Calculated properties

Q: What does HISS give for the (010) surface of Cd2OS (Cm) (5.8 Å film)?
A: The computed band gap is 2.8 eV.

Q: What does HSE12s give for the (010) surface of TiSi (Cmcm) (4.7 Å film)?
A: The computed band gap is 0.0 eV.
Experiment gives bulk TiSi (Pnma) a band gap of 0 eV (metallic, no gap).

Q: What does PBEsol give for NiSc3C4(100) (Immm, #71) (8.5 Å slab)?
A: The computed band gap is 0.0 eV.
Experiment gives bulk NiSc3C4 (Immm) a band gap of 0 eV (a metal, no gap).

Q: What does SCAN+rVV10 give for Co2MgB2(100) (I4/mmm, #139) (6.9 Å slab)?
A: The computed band gap is 0.0 eV.

Q: What does HSE06 give for Ga4InN2As3(11-20) (R3m, #160) (7.4 Å slab)?
A: The computed band gap is 1.7 eV.

Q: What does DD-r²SCANH give for SrTeF6 (C2/m, #12)?
A: The computed band gap is 8.4 eV.

Task: estimate the HSE06 result for Zn2PtZr(110) (F-43m, #216) (8.9 Å slab).
Answer: computed band gap 0.0 eV

Task: estimate the HSE06 result for RhRu3(100) (Imm2, #44) (5.4 Å slab).
Answer: computed band gap 0.0 eV

Q: What does r²SCAN+D3(BJ) give for InMgCa2O (P4/mmm, #123)?
A: The computed band gap is 0.0 eV.

Task: estimate the HSE06 result for the (010) surface of MgCd2Hg2Te5 (Imm2) (4.6 Å film).
Answer: computed band gap 2.3 eV

Task: estimate the rev-vdW-DF2 result for the (010) surface of Ni2Si (Pmmn) (9.4 Å film).
Answer: computed band gap 0.0 eV
In experiments on bulk Ni2Si (Pnma), the band gap is 0 eV (metallic, no gap).

Task: estimate the SOGGA result for IrVNbTi (F-43m, #216).
Answer: computed band gap 0.0 eV

Task: estimate the HSE12s result for NiNbTa (Fmmm, #69).
Answer: computed band gap 0.0 eV

Q: What does HSE06 give for the (11-20) surface of In4P2AsSb (P3m1) (10.7 Å film)?
A: The computed band gap is 1.3 eV.

Q: What does r²SCAN+rVV10 give for Fe3Ti2Sb2(11-20) (R3m, #160) (4.2 Å slab)?
A: The computed band gap is 0.2 eV.

Q: What does HSE06 give for Mo3Ti4(010) (Cm, #8) (7.9 Å slab)?
A: The computed band gap is 0.0 eV.

Q: What does HISS give for LaAu4 (I4/mmm)?
A: The computed band gap is 0.0 eV.

Task: estimate the LDA result for V3Si2(100) (P4/mbm, #127) (12.6 Å slab).
Answer: computed band gap 0.0 eV

Task: estimate the HSE06 result for Ga7In (I4/mmm, #139).
Answer: computed band gap 0.0 eV

Q: What does HSE06 give for InKS2 (Pna21, #33)?
A: The computed band gap is 3.1 eV.

Task: estimate the HSE06 result for Sr2Sb2Te(100) (I4/mmm, #139) (4.3 Å slab).
Answer: computed band gap 1.1 eV

Q: What does HSE06 give for CuSc5Se6S2 (R3m, #160)?
A: The computed band gap is 2.0 eV.

Q: What does HSE06 give for Hg3SSe2(100) (Cmc21, #36) (6.4 Å slab)?
A: The computed band gap is 1.9 eV.

Q: What does HSEsol give for GeO2 (Pna21, #33)?
A: The computed band gap is 5.6 eV.
When GeO2 (rutile, P42/mnm) is measured, the band gap is 4.68 eV (10 K, optical absorption).